Computed values

Formula, Space group, Case, Functional, Remark, Result, experiment
Zn₃Au₅PdMg₃, Imm2, +1% strain applied along the [100] axis, HSE, -, "electronic density of states near the Fermi level (within about 0.4 eV) 0.227 states/eV per atom; strain energy 0.656 meV/atom; σ (uniaxial, tension positive) 0.784 GPa", -
Al₄TlRh₅, P4/mmm, [100]–[001] shear strain: +1.2%, r²SCAN, -, average distance from each atom to its closest neighbor 2.584 Å; minimum first-shell coordination distance d_min of Tl 2.906 Å; distance from thallium to the furthest atom in its first coordination sphere 2.985 Å, -
CoFe₃N₄, P4̄3m, "(001) biaxial strain, ε = +1.5%", PBEsol+DMFT, -, maximum long-time d-shell magnetic moment in the paramagnetic phase 0.296 μB; maximum short-time (τ = 0) d-shell moment 1.856 μB; quasiparticle mass enhancement factor m*/mb 1.441, -
ordered Ga₀.₆₂₅Al₀.₃₇₅Bi, Amm2, -, PET-OMAD-S (machine-learned potential), without LO-TO splitting, highest-frequency Γ mode without LO–TO splitting 284 cm⁻¹, -
tungsten diphosphide (WP₂), Cmc2₁, -, GGA-PBEsol, -, volume 14 Å3/atom, volume 14.64 Å³/atom (diffraction)
Ca₃GeO₅, P4̄3m, -, AM05, -, formation energy per atom -2.6 eV/atom, -
VCu5, Cmmm, on the lattice of VNi5, r²SCAN, -, average distance from each atom to its closest neighbor 2.447 Å; average distance from the Cu site to its 12 nearest neighbors 2.474 Å, -
YTiTaO6, P42nm, -, r²SCAN, -, me* 2.17 m_0, -